| Crystal | Symmetry | Case | Method | Result | measured |
|---|---|---|---|---|---|
| PtCoGeSi | Pm | - | BLYP | theoretical bandgap 0.00 eV | - |
| PdS2 | P-3m1 | at 3 GPa | optB88-vdW | average volume per atom 17.1 A^3/atom | PdS2 (Pbca) at ambient pressure: volume = 18.99 Å³/atom (diffraction) |